When a nanosheet of ordered In0.5Ga0.5Te in P6_3mc, No. 186 (2-layer slab) is calculated with r2SCAN+D3(BJ) (remark: doubtful), the electron affinity is 3.92 eV.
When the hexagonal diamond elemental tin(0001) surface in P6_3/mmc, No. 194 (d_slab = 15.4 Å, hydrogen termination) is calculated with PBE+D3, the work function is 4.52 eV.
When rhenium incorporated on the molybdenum sublattice in a sheet of molybdenum(IV) sulfide (MoS2) (1/12 substitution) is calculated with RPBE, the work function is 4.09 eV.
When Na3Sb (P63/mmc) is measured, the formation enthalpy is -219.5 kJ/mol (298 K). When hexagonal Na3Sb in P63/mmc is calculated with revTPSS (remark: doubtful: it includes the strain energy of another functional's geometry), the energy of formation is -0.46 eV/atom.
When AuAg6 in R-3 is calculated with EAM (force field), the lowest optical phonon at the zone centre (negative if imaginary) is 80.80 cm⁻¹.
When the (100) face of lithium tetraselenophosphate (Li3PSe4) in I-42m, No. 121 (thickness t = 14.9 Å) is calculated with TPSS, the ionization energy is 5.41 eV.
In the lab, GaTe0.5Se0.5 (alloy, monoclinic, C2/m) shows a band gap of 1.8 eV (nanostructure, photoluminescence). When a nanosheet of ordered GaTe0.5Se0.5 in R3m, No. 160 (3-layer slab) is calculated with HSE06@PBE, the computed band gap is 1.15 eV.
When Cu2Li3Cl5 in C2/m, No. 12 is calculated with DFT-PBE, the hole mass (harmonic mean over directions) is 3.490 m_e, the shear modulus (Hill average) is 7.31 GPa, the Young's modulus (Hill average) is 19.21 GPa, the highest zone-centre vibration of the computed cell is 405.8 cm⁻¹, the Poisson's ratio (Hill average) is 0.314 and the longitudinal speed of sound in a polycrystal is 3.156 km/s.